Computed values

- Li4Mn5Fe3O16 (Cm): PBE+U unit-cell parameter a 10.27 angstrom, b-axis length 5.838 angstrom, c 9.518 angstrom, β angle of the conventional unit cell 92.30 degrees
- klockmannite CuSe (P63/mmc): r2SCAN+D3(BJ) unit-cell parameter a 3.964 angstrom, c 17.20 angstrom, density ρ 6.068 g/cm^3, mean nearest-neighbour (NN) spacing 2.350 angstrom, closest interatomic contact involving copper 2.288 angstrom; vs experimental value: a = 3.94, c = 17.25 Å (covellite type (B18)), density 5.99 g/cm³ (klockmannite (α))
- Ru₃Mn₉Eu₂As₇ (P-6): PBE+U unit-cell parameter a 9.765 angstrom, c 3.815 angstrom
- Zn₂Hg₃Cd₃Se₈ (Cmm2): PBEsol unit-cell parameter a 8.466 angstrom, b-axis length 8.467 angstrom, c 11.97 angstrom, density ρ 6.587 g/cm^3, mean nearest-neighbour (NN) spacing 2.526 angstrom, smallest first-neighbour distance of zinc 2.457 angstrom
- Ge₈SSe₇ (Pm): rev-vdW-DF2 unit-cell parameter a 8.745 angstrom, b-axis length 3.866 angstrom, c 10.95 angstrom, density ρ 5.228 g/cm^3, mean nearest-neighbour (NN) spacing 2.566 angstrom, β angle of the conventional unit cell 90.17 degrees
- GeSb₂Se₂Te₂ (R3m), (0001) biaxial strain, ε = +0.8%: rev-vdW-DF2 unit-cell parameter a 4.195 angstrom, c 39.53 angstrom, density ρ 6.032 g/cm^3, mean nearest-neighbour (NN) spacing 2.886 angstrom, smallest first-neighbour distance of tellurium 2.827 angstrom, maximum first-shell bond length around tellurium 3.193 angstrom
- hexagonal WO3 (P6/mmm), +3% uniaxial strain along [1-100]: PBEsol unit-cell parameter a 7.563 angstrom, c 3.803 angstrom, density ρ 6.243 g/cm^3, mean nearest-neighbour (NN) spacing 1.912 angstrom, smallest first-neighbour distance of oxygen 1.898 angstrom, maximum first-shell bond length around oxygen 1.940 angstrom; vs experimental value: unstrained WO3 (P21/c): density 7.16 g/cm³ (specific gravity); unstrained WO3 (P6/mmm): a = 7.298, c = 3.899 Å (diffraction)
- cadmium difluoride (P6₂22): r2SCAN unit-cell parameter a 6.717 angstrom, c 7.420 angstrom, density ρ 2.584 g/cm^3, mean nearest-neighbour (NN) spacing 2.122 angstrom, closest interatomic contact involving cadmium 2.122 angstrom; vs experimental value: CdF2 (Fm-3m): density 6.33 g/cm³ (298 K)
- Ga₃InS₄ (P3m1), (0001) biaxial strain, ε = +1%: r2SCAN+D3(BJ) unit-cell parameter a 3.679 angstrom, c 15.67 angstrom, density ρ 4.089 g/cm^3, mean nearest-neighbour (NN) spacing 2.388 angstrom, smallest first-neighbour distance of gallium 2.354 angstrom, maximum first-shell bond length around gallium 2.615 angstrom
- Ce2Pt2CdPb (Cm), +4.5% biaxial strain in the (001) plane: PBE unit-cell parameter a 12.87 angstrom, b-axis length 4.738 angstrom, c 5.234 angstrom, density ρ 10.45 g/cm^3, mean nearest-neighbour (NN) spacing 2.840 angstrom, smallest first-neighbour distance of cerium 2.766 angstrom
- Cu₄Au₃ (Imm2), (001) biaxial strain, ε = -1%: PBEsol unit-cell parameter a 2.740 angstrom, b-axis length 3.439 angstrom, c 20.46 angstrom, density ρ 14.55 g/cm^3, mean nearest-neighbour (NN) spacing 2.580 angstrom, smallest first-neighbour distance of copper 2.478 angstrom
- V₂TiBa₃O₉ (P-3m1): PBE+U unit-cell parameter a 5.767 angstrom, c 13.96 angstrom